formula	symmetry	case	experiment	method	remark	result
nickel germanide NiGe	P213	-	-	r²SCAN	doubtful: it includes the strain energy of another functional's geometry	formation enthalpy -0.10 eV per atom
AlCNbTi	R3m	-	-	PET-MAD-S 1.6 (machine-learned potential)	-	formation enthalpy -0.71 eV per atom
potassium vanadium oxide K4V2O7	C2/m	-	-	PBE+U	-	net magnetic moment μ 0.00 μ_B/atom
barium tungsten oxide Ba3WO6	R-3	-	-	GGA-PBEsol	-	cell volume per atom 18.1 Å³ per atom
FInO	Fddd	under biaxial strain of -0.75% in the (010) plane	-	GGA-PBE	-	maximum distance from F to its first-shell neighbors 2.157 angstrom; ε⊥ (normal to the (010) plane) 0.767 %
Zn2SeTe	P3m1	-	-	rSCAN	-	orientationally averaged effective hole mass (harmonic average) 0.276 m_e
tantalum molybdenum nitride TaMoN	I-4m2	-	-	PET-OMAD-S (machine-learned potential)	-	lowest optical-branch frequency at the BZ center (negative for an imaginary mode) 153.1 cm^-1
ordered Mn3Sn0.5Ge0.5	P4/mmm	-	-	SevenNet-l3i5 (machine-learned potential)	not the ground state	K0 102 GPa
ordered W0.5Mo1.5N	C2/m	-	-	DFT-LDA	-	formation enthalpy -0.54 eV per atom
ordered Si0.5Ge0.5	P-6m2	-	-	GFN1-xTB (tight binding)	-	cell volume per atom 23.0 Å³ per atom
gallium nickel oxide GaNiO3	R-3	-	-	GGA-PBEsol	not the ground state	formation enthalpy -1.32 eV per atom
Mg4PbSeTe4	R3m	-	-	GGA-PBEsol	-	formation enthalpy -0.73 eV per atom
zirconium tantalum niobium nitride ZrTa2NbN4	Cmmm	-	-	GGA-PBEsol	doubtful: it includes the strain energy of another functional's geometry	formation enthalpy -1.33 eV per atom
GaH2O4Y	Pm	under biaxial strain of -1% in the (001) plane	-	GGA-PBE	-	conduction-band effective mass 0.39 m_e
strontium zirconium tin oxide Sr2ZrSnO6	Amm2	-	-	MACE-MPA-0 (machine-learned potential)	without LO-TO splitting	highest Γ-point phonon frequency 735 cm^-1
fcc Pt	-	-	-	GGA-PBE	doubtful	density of states within about 0.4 eV of the Fermi energy 1.563 states/eV per atom
intermetallic CeCuZn	Imm2	-	-	PBE+D3(BJ)	-	net magnetic moment μ 0.22 μ_B/atom
SrCd2Ge2	I4/mmm	-	-	GGA-PBEsol	-	density of states within about 0.2 eV of the Fermi energy 0.407 states/eV per atom
YAl4BN6	P3m1	at 6 GPa	-	GGA-PBE	-	orientationally averaged effective hole mass (harmonic average) 1.038 m_e
bismuth tantalum selenide BiTaSe4	Cm	-	-	DFT-LDA	-	density of states within about 0.2 eV of the Fermi energy 0.304 states/eV per atom
BaSrZr2O6	Amm2	+1.5% shear strain between [010] and [001]	-	HSE06@PBE	-	calculated E_gap 5.18 eV
ordered NiGe0.125Si0.875	Pm	+3.6% [001] uniaxial strain	-	GGA-PBE	-	maximum distance from Ge to its first-shell neighbors 2.702 angstrom; mean lateral strain ε_lat -1.321 %
L12 FePd3	Pm-3m	-	C44 90 GPa (L12 ordered (Cu3Au type), 80 K), ordered moment 2.7 μB (Cu3Au type, for Fe)	GGA-PBEsol	-	C44 109.9 GPa; maximum spin magnetic moment on a single atom 3.249 μ_B; Voigt-Reuss-Hill Poisson ratio ν_VRH 0.327; longitudinal wave velocity of the polycrystalline aggregate 5.232 km s⁻¹; polycrystalline shear wave velocity 2.656 km s⁻¹; elastic Debye temperature θD 367.8 K
intermetallic Ag2In	P63/mmc	-	-	GGA-PBE	-	crystal density 9.244 g cm⁻³; mean distance to the closest neighbouring atom 2.839 angstrom; lattice parameter a 4.839 angstrom; unit cell dimension c 5.857 angstrom; average distance from the Ag site to its first coordination shell 3.075 angstrom